When rock-salt KF is calculated with DFT (PBE), the shear modulus (Hill average) is 16.78 GPa, the Young's modulus (Hill average) is 42.32 GPa, the elastic constant C11 is 60.43 GPa, the elastic constant C12 is 14.04 GPa and the elastic constant C44 is 13.48 GPa. When it is measured, the shear modulus is 17 GPa (rocksalt), the Young's modulus is 41 GPa, the C11 is 65.6 GPa (NaCl structure, single crystal, 298 K, adiabatic, ultrasonic), the C12 is 15 GPa (rocksalt) and the C44 is 12.5 GPa (cubic, single crystal, 298 K). When RuAl (P63/mmc) is calculated with PET-OMAD-S (machine-learned potential), the shear modulus (Hill average) is 54.68 GPa, the Young's modulus (Hill average) is 148.8 GPa, the elastic constant C11 is 232.3 GPa, the elastic constant C12 is 139.1 GPa, the elastic constant C13 is 139.8 GPa and the elastic constant C33 is 308.9 GPa. Experiment gives RuAl (Pm-3m) a shear modulus of 106 GPa (polycrystal, experimental column of Table 8). Experiment gives RuAl (B2, Pm-3m) a Young's modulus of 267 GPa.